Computed values

1. zinc oxide [No. 186]: LC-ωPBE theoretical band gap 7.63 eV; vs measured: ZnO (phase not stated): band gap 3.2 eV (near room temperature)
2. In1 O3 Sc1 [No. 10], with the lattice vectors of GaInO<sub>3</sub>: DFT-HSE06 theoretical band gap 2.98 eV
3. Ca2 Cd1 O3 [No. 164], with the lattice vectors of Ca<sub>2</sub>MgO<sub>3</sub>: DFT-r2SCAN theoretical band gap 3.47 eV
4. N [P-1], +0.75% uniaxial strain along [010]: DFT (LDA) theoretical band gap 6.43 eV; vs measured: N2 (Pa-3): optical gap 8.5 eV (film, 6 K, VUV absorption)
5. Fe2 Te3 Tl1 [No. 63], up-down-up-down spin configuration: MS0 theoretical band gap 0.00 eV
6. Fe2Sb3 [R-3c], +1.5% biaxial strain in the (0001) plane, other dimensions held: PBEsol+DMFT theoretical band gap 0.00 eV
7. Co1 Ge4 Pd2 [No. 12]: optPBE-vdW theoretical band gap 0.00 eV
8. B1 Ca1 Ru2 Si2 [No. 123]: HSEsol theoretical band gap 0.00 eV
9. CoCu7 [P-6m2], on the lattice of Cu7Ag: DFT-r2SCAN theoretical band gap 0.00 eV
10. Al3 Ir2 Ru1 Sc3 [No. 189], [0001] axis strained uniaxially by -3.6%: DFT-r2SCAN theoretical band gap 0.00 eV
11. Na3 Ni1 O2 [No. 136], ↑↓↑↓ spin stacking of (001) planes: DFT-HSE06 (remark: doubtful) theoretical band gap 3.04 eV
12. Cl2 H8 Hg1 N4 [No. 12], with the lattice vectors of ZnN<sub>4</sub>H<sub>8</sub>Cl<sub>2</sub>: DFT-HSE06 theoretical band gap 4.43 eV
13. Al4 As2 Cd1 P2 S1 [No. 6], biaxially strained by +1.5% in the (001) plane: HSEsol theoretical band gap 2.11 eV
14. NbW3C4 [Fmm2]: DFT-PBEsol theoretical band gap 0.00 eV
15. Fe7 Pt1 [No. 123]: WC theoretical band gap 0.00 eV
16. Mo1 O6 Sr3 [No. 12], under an applied pressure of 20 GPa: CAM-B3LYP theoretical band gap 6.97 eV
17. F3 Ga1 V1 [No. 221]: r2SCAN+rVV10 theoretical band gap 0.31 eV
18. TaTcIrAl [F-43m]: MS1 theoretical band gap 0.00 eV
19. beryllium silicon nitride [No. 156]: HSE06@PBE theoretical band gap 4.29 eV
20. Co7 Ge4 Pd1 [No. 164]: HISS theoretical band gap 0.00 eV
21. kyanite (Al<sub>2</sub>SiO<sub>5</sub>) [No. 2], [010] axis strained uniaxially by +1.5%: GW (G0W0 from HSE06) theoretical band gap 9.13 eV; vs measured: unstrained Al2SiO5 (kyanite, P-1): band gap 9.4 eV (300 K, normal-incidence specular reflectance)
22. Al2 B5 Ga1 N8 [No. 156]: vdW-DF2 theoretical band gap 0.00 eV
23. Hf3PtS8 [P-3m1], on the lattice of Hf3PtSe8: r2SCAN+D3(BJ) theoretical band gap 1.40 eV
24. RuCo2NiGe2 [P3m1], on the lattice of RuCo2NiSi2: DFT (LDA) theoretical band gap 0.00 eV